DFT results

PET-OMat-S+D3(BJ) (machine-learned potential) predicts that rhombohedral Na4BaSb2 (sodium barium antimonide) (space group R-3m) has a shear modulus (VRH average) of 16.29 GPa, an isotropic Young's modulus in the Voigt–Reuss–Hill (VRH) scheme of 40.10 GPa, an elastic modulus C11 of 55.19 GPa, an elastic modulus C12 of 14.65 GPa, an elastic modulus C13 of 11.97 GPa and an elastic modulus C33 of 39.25 GPa.
MACE-MPA-0 (machine-learned potential) predicts that Li4TiSnN4 (space group C2/m) has a shear modulus (VRH average) of 78.82 GPa, an isotropic Young's modulus in the Voigt–Reuss–Hill (VRH) scheme of 191.8 GPa, a highest Gamma-point phonon wavenumber of the calculated cell of 562.0 cm⁻¹, a VRH Poisson's ratio of 0.217, a longitudinal sound speed in the polycrystalline material of 7.147 km s⁻¹ and a polycrystalline transverse sound velocity of 4.296 km s⁻¹.
PET-MAD-S 1.6+D3(BJ) (machine-learned potential) predicts that orthorhombic Cs2PdH3Cl (space group Amm2) (remark: doubtful: it relaxed to a cell whose proportions differ from the given one's by over 8%) has a shear modulus (VRH average) of 10.47 GPa, an isotropic Young's modulus in the Voigt–Reuss–Hill (VRH) scheme of 25.01 GPa, a VRH Poisson's ratio of 0.194, a longitudinal sound speed in the polycrystalline material of 2.555 km s⁻¹, a polycrystalline transverse sound velocity of 1.574 km s⁻¹ and an elastic-constant Debye temperature TD of 181.7 K.
PET-OMAD-S (machine-learned potential) predicts that rhombohedral In2Al2PSb3 (space group R3m) has a shear modulus (VRH average) of 21.89 GPa, an isotropic Young's modulus in the Voigt–Reuss–Hill (VRH) scheme of 57.35 GPa, an elastic modulus C11 of 80.09 GPa, an elastic modulus C12 of 34.42 GPa, an elastic modulus C13 of 31.68 GPa and an elastic modulus C33 of 97.90 GPa.
MACE-MPA-0 (machine-learned potential) predicts that hexagonal Co6SiGe2 (space group P-62m) has a shear modulus (VRH average) of 74.06 GPa, an isotropic Young's modulus in the Voigt–Reuss–Hill (VRH) scheme of 198.3 GPa, an elastic modulus C11 of 326.9 GPa, an elastic modulus C12 of 193.6 GPa, an elastic modulus C13 of 150.7 GPa and an elastic modulus C33 of 241.4 GPa.
PET-MAD-S 1.6 (machine-learned potential) gives monoclinic In2Al4N3P3 (space group Cm) a shear modulus (VRH average) of 57.32 GPa, an isotropic Young's modulus in the Voigt–Reuss–Hill (VRH) scheme of 147.1 GPa, a highest Gamma-point phonon wavenumber of the calculated cell of 725.7 cm⁻¹, a VRH Poisson's ratio of 0.283, a HV (empirical estimate) of 8.655 GPa and a longitudinal sound speed in the polycrystalline material of 6.919 km s⁻¹.
PET-OMAD-S (machine-learned potential) predicts that orthorhombic BaPb3Se4 (barium lead selenide) (space group Cmmm) has a shear modulus (VRH average) of 21.27 GPa, an isotropic Young's modulus in the Voigt–Reuss–Hill (VRH) scheme of 55.03 GPa, a VRH Poisson's ratio of 0.293, a longitudinal sound speed in the polycrystalline material of 3.137 km s⁻¹, a polycrystalline transverse sound velocity of 1.696 km s⁻¹ and an elastic-constant Debye temperature TD of 181.0 K.
PET-OMat-S (machine-learned potential) gives In2GaAsP2 (space group Cm) a shear modulus (VRH average) of 19.45 GPa, an isotropic Young's modulus in the Voigt–Reuss–Hill (VRH) scheme of 50.26 GPa, a VRH Poisson's ratio of 0.292, a longitudinal sound speed in the polycrystalline material of 3.597 km s⁻¹, a polycrystalline transverse sound velocity of 1.949 km s⁻¹ and an elastic-constant Debye temperature TD of 225.8 K.
PET-OMAD-S (machine-learned potential) predicts that MgZnGe2As4 (space group I-4) has a shear modulus (VRH average) of 28.02 GPa, an isotropic Young's modulus in the Voigt–Reuss–Hill (VRH) scheme of 72.59 GPa, a highest Gamma-point phonon wavenumber of the calculated cell of 301.1 cm⁻¹, a mixing energy relative to MgGeAs2 and ZnGeAs2 in the I-42d structure of 11.73 meV atom⁻¹, a VRH Poisson's ratio of 0.295 and a longitudinal sound speed in the polycrystalline material of 4.522 km s⁻¹.
r²SCAN gives α-CuInSe2 a shear modulus (VRH average) of 23.14 GPa, an isotropic Young's modulus in the Voigt–Reuss–Hill (VRH) scheme of 61.66 GPa, an elastic modulus C11 of 78.86 GPa, an elastic modulus C12 of 51.70 GPa, an elastic modulus C13 of 52.47 GPa and an elastic modulus C33 of 80.80 GPa. As measured, it has a shear modulus of 21.81 GPa (polycrystal, 295 K, from pulse-echo speeds of sound) and a Young's modulus of 68.8 GPa (chalcopyrite, ultrasound).
r²SCAN gives Ca3PCl3 perovskite a shear modulus (VRH average) of 29.91 GPa, an isotropic Young's modulus in the Voigt–Reuss–Hill (VRH) scheme of 73.07 GPa, an elastic modulus C11 of 103.6 GPa, an elastic modulus C12 of 13.80 GPa and an elastic modulus C44 of 22.67 GPa.
PET-OMAD-S (machine-learned potential) predicts that monoclinic VBiO5 (vanadium bismuth oxide) (space group C2/c) has a shear modulus (VRH average) of 21.98 GPa, an isotropic Young's modulus in the Voigt–Reuss–Hill (VRH) scheme of 55.40 GPa, a VRH Poisson's ratio of 0.260, a longitudinal sound speed in the polycrystalline material of 3.640 km s⁻¹, a polycrystalline transverse sound velocity of 2.073 km s⁻¹ and an elastic-constant Debye temperature TD of 273.6 K.
SevenNet-l3i5 (machine-learned potential) predicts that BeHgMg2S4 (space group R3m) has a shear modulus (VRH average) of 16.37 GPa, an isotropic Young's modulus in the Voigt–Reuss–Hill (VRH) scheme of 44.77 GPa, an elastic modulus C11 of 73.95 GPa, an elastic modulus C12 of 45.94 GPa, an elastic modulus C13 of 39.59 GPa and an elastic modulus C33 of 115.8 GPa.
PBEsol predicts that Cd2In3AlO8 (space group R-3m) has a shear modulus (VRH average) of 51.77 GPa, an isotropic Young's modulus in the Voigt–Reuss–Hill (VRH) scheme of 138.9 GPa, an elastic modulus C11 of 234.8 GPa, an elastic modulus C12 of 123.3 GPa and an elastic modulus C13 of 96.16 GPa.
PET-MAD-S 1.6 (machine-learned potential) predicts that Ba2Ag2AsBi (space group P-6m2) has a shear modulus (VRH average) of 25.95 GPa, an isotropic Young's modulus in the Voigt–Reuss–Hill (VRH) scheme of 64.43 GPa, an elastic modulus C11 of 90.91 GPa, an elastic modulus C12 of 32.93 GPa, an elastic modulus C13 of 21.48 GPa and an elastic modulus C33 of 55.22 GPa.
PET-MAD-S 1.6 (machine-learned potential) gives Ga5C3N (space group P63mc) a shear modulus (VRH average) of 98.53 GPa, an isotropic Young's modulus in the Voigt–Reuss–Hill (VRH) scheme of 242.6 GPa, an elastic modulus C11 of 318.5 GPa, an elastic modulus C12 of 115.7 GPa, an elastic modulus C13 of 62.52 GPa and an elastic modulus C33 of 253.8 GPa.
PBEsol gives tetragonal ZrPbO4 (zirconium lead oxide) (space group I-4m2) a shear modulus (VRH average) of 23.53 GPa, an isotropic Young's modulus in the Voigt–Reuss–Hill (VRH) scheme of 67.08 GPa, an elastic modulus C11 of 241.8 GPa, an elastic modulus C12 of 90.39 GPa and an elastic modulus C13 of 123.1 GPa.
r²SCAN predicts that Ba2ZrGeO6 (space group Fm-3m) has a shear modulus (VRH average) of 107.3 GPa, an isotropic Young's modulus in the Voigt–Reuss–Hill (VRH) scheme of 267.3 GPa, an elastic modulus C11 of 297.6 GPa, an elastic modulus C12 of 113.8 GPa and an elastic modulus C44 of 118.9 GPa.
r²SCAN gives tetragonal ordered InAs0.2Sb0.8 (space group I-4m2) a shear modulus (VRH average) of 23.05 GPa, an isotropic Young's modulus in the Voigt–Reuss–Hill (VRH) scheme of 59.16 GPa, an elastic modulus C11 of 80.88 GPa, an elastic modulus C12 of 20.87 GPa, an elastic modulus C13 of 35.18 GPa and an elastic modulus C33 of 65.15 GPa.
GFN1-xTB (tight binding) gives rhombohedral In4NP2As (space group R3m) a shear modulus (VRH average) of 15.88 GPa, an isotropic Young's modulus in the Voigt–Reuss–Hill (VRH) scheme of 43.82 GPa, an elastic modulus C11 of 91.22 GPa, an elastic modulus C12 of 46.77 GPa, an elastic modulus C13 of 42.40 GPa and an elastic modulus C33 of 102.3 GPa.
PET-OMAD-S (machine-learned potential) gives BaSrFe4P4 (space group Cmmm) a shear modulus (VRH average) of 57.98 GPa, an isotropic Young's modulus in the Voigt–Reuss–Hill (VRH) scheme of 143.4 GPa, a highest Gamma-point phonon wavenumber of the calculated cell of 421.6 cm⁻¹, a mixing energy relative to BaFe2P2 and SrFe2P2 in the I4/mmm structure of 9.810 meV atom⁻¹, a VRH Poisson's ratio of 0.237 and a longitudinal sound speed in the polycrystalline material of 5.419 km s⁻¹.
PBEsol predicts that cubic ScAlF6 (scandium aluminum fluoride) (space group Fm-3m) has a shear modulus (VRH average) of 55.05 GPa, an isotropic Young's modulus in the Voigt–Reuss–Hill (VRH) scheme of 141.6 GPa, an elastic modulus C11 of 277.8 GPa, an elastic modulus C12 of 26.75 GPa and an elastic modulus C44 of 29.33 GPa.
SevenNet-0 (machine-learned potential) gives PbSWO6 (space group P3) a shear modulus (VRH average) of 11.63 GPa, an isotropic Young's modulus in the Voigt–Reuss–Hill (VRH) scheme of 31.72 GPa, an elastic modulus C11 of 74.28 GPa, an elastic modulus C12 of 53.67 GPa, an elastic modulus C13 of 24.34 GPa and an elastic modulus C33 of 37.33 GPa.
MACE-MPA-0 (machine-learned potential) gives rhombohedral Ba-Rh-Zn compound BaRhZn2 (space group R-3m) a shear modulus (VRH average) of 17.40 GPa, an isotropic Young's modulus in the Voigt–Reuss–Hill (VRH) scheme of 46.55 GPa, an elastic modulus C11 of 110.8 GPa, an elastic modulus C12 of 44.63 GPa, an elastic modulus C13 of 18.36 GPa and an elastic modulus C33 of 68.07 GPa.
MACE-MPA-0 (machine-learned potential) predicts that rhombohedral Cd4SnTe5 (cadmium tin telluride) (space group R-3m) has a shear modulus (VRH average) of 17.65 GPa, an isotropic Young's modulus in the Voigt–Reuss–Hill (VRH) scheme of 46.60 GPa, an elastic modulus C11 of 66.34 GPa, an elastic modulus C12 of 31.63 GPa, an elastic modulus C13 of 32.05 GPa and an elastic modulus C33 of 64.46 GPa.
rVV10 predicts that Bi2Br4ICl (space group Cm) has a shear modulus (VRH average) of 5.97 GPa, an isotropic Young's modulus in the Voigt–Reuss–Hill (VRH) scheme of 15.63 GPa and a VRH Poisson's ratio of 0.308.
PBEsol gives CsNaPH (space group P3m1) a shear modulus (VRH average) of 9.68 GPa, an isotropic Young's modulus in the Voigt–Reuss–Hill (VRH) scheme of 24.29 GPa, an elastic modulus C11 of 37.73 GPa, an elastic modulus C12 of 15.19 GPa and an elastic modulus C13 of 8.16 GPa.
PBEsol gives monoclinic Rb4SnGe3Sb2Bi2 (space group Cm) a shear modulus (VRH average) of 14.17 GPa, an isotropic Young's modulus in the Voigt–Reuss–Hill (VRH) scheme of 35.70 GPa, a highest Gamma-point phonon wavenumber of the calculated cell of 202.0 cm⁻¹, a mixing energy relative to Rb2Sn2SbBi and Rb2Ge2SbBi in the P3m1 structure of 8.820 meV atom⁻¹, a VRH Poisson's ratio of 0.259 and a longitudinal sound speed in the polycrystalline material of 2.886 km s⁻¹.
EAM (force field) gives hexagonal Zr3CuPtNiAl3 (space group P-6) a shear modulus (VRH average) of 19.67 GPa, an isotropic Young's modulus in the Voigt–Reuss–Hill (VRH) scheme of 55.75 GPa, an elastic modulus C11 of 128.0 GPa, an elastic modulus C12 of 94.19 GPa, an elastic modulus C13 of 119.2 GPa and an elastic modulus C33 of 142.2 GPa.
PET-OMAD-S (machine-learned potential) gives cubic RhPTe (space group P213) a shear modulus (VRH average) of 76.99 GPa, an isotropic Young's modulus in the Voigt–Reuss–Hill (VRH) scheme of 194.9 GPa, an elastic modulus C11 of 270.1 GPa, an elastic modulus C12 of 73.38 GPa, an elastic modulus C44 of 65.31 GPa and a VRH Poisson's ratio of 0.266.
PET-OMat-S+D3(BJ) (machine-learned potential) gives trigonal Ga5Al3TeSe7 (space group P3m1) a shear modulus (VRH average) of 16.25 GPa, an isotropic Young's modulus in the Voigt–Reuss–Hill (VRH) scheme of 41.18 GPa, an elastic modulus C11 of 86.69 GPa, an elastic modulus C12 of 24.94 GPa, an elastic modulus C13 of 10.93 GPa and an elastic modulus C33 of 32.97 GPa.
MACE-MPA-0 (machine-learned potential) predicts that rhombohedral Cd2HgMg2S5 (cadmium mercury magnesium sulfide) (space group R3m) has a shear modulus (VRH average) of 15.27 GPa, an isotropic Young's modulus in the Voigt–Reuss–Hill (VRH) scheme of 41.66 GPa, an elastic modulus C11 of 74.50 GPa, an elastic modulus C12 of 46.04 GPa, an elastic modulus C13 of 34.28 GPa and an elastic modulus C33 of 83.30 GPa.